When FeGa (space group Pm-3m) is calculated with hybrid DFT (HSE06) (remark: doubtful: the run may have ended in a false, metastable or unconverged electronic or spin state), the magnetization M is 1.43 μB/atom.
We ran AM05 on WRu3Co2 (space group P-6m2) and found that its magnetization M is 0.37 μB/atom.
When VPd3 (space group Pm-3m) is calculated with DFT-PBEsol, the magnetization M is 0.30 μB/atom.
When YMn2Hg (space group R3m) is calculated with AM05 (remark: doubtful: a missing or small moment may come from starting with too little spin, or none), the magnetization M is 0.00 μB/atom.
When Heusler NbCo2Al (space group Fm-3m) is calculated with PBEsol+SOC, the magnetization M is 0.50 μB/atom. When it is measured, the saturation moment per atom is 0.3375 μB.
We ran hybrid DFT (HSE06) on Ti2CuPd5 (space group I4/mmm) and found that its magnetization M is 0.18 μB/atom.
We ran DFT (LDA) on SrMn2Bi2 (space group I4/mmm) (at 0.5 GPa) and found that its magnetization M is 0.00 μB/atom.
We ran GAM on Au3CoNi2O6 (space group C2/m) (remark: not the ground state) and found that its magnetization M is 0.17 μB/atom.
When LiFeF6 (space group R-3) (+5.4% shear strain between [0001] and [11-20]) is calculated with DFT-PBEsol, the magnetization M is 0.38 μB/atom.
We ran LDA (VWN) on PtMn (space group P4/mmm) (-1.6% uniaxial strain along [001]) and found that its magnetization M is 0.00 μB/atom.
We ran mBEEF on FePdNi4 (space group F-43m) (remark: doubtful) and found that its magnetization M is 0.99 μB/atom.
When SmNi2P2 (space group Fmmm) ((001)-plane biaxial strain: +3%, cell clamped out of plane) is calculated with MS0 (remark: doubtful: the run may have ended in a false, metastable or unconverged electronic or spin state), the magnetization M is 0.15 μB/atom.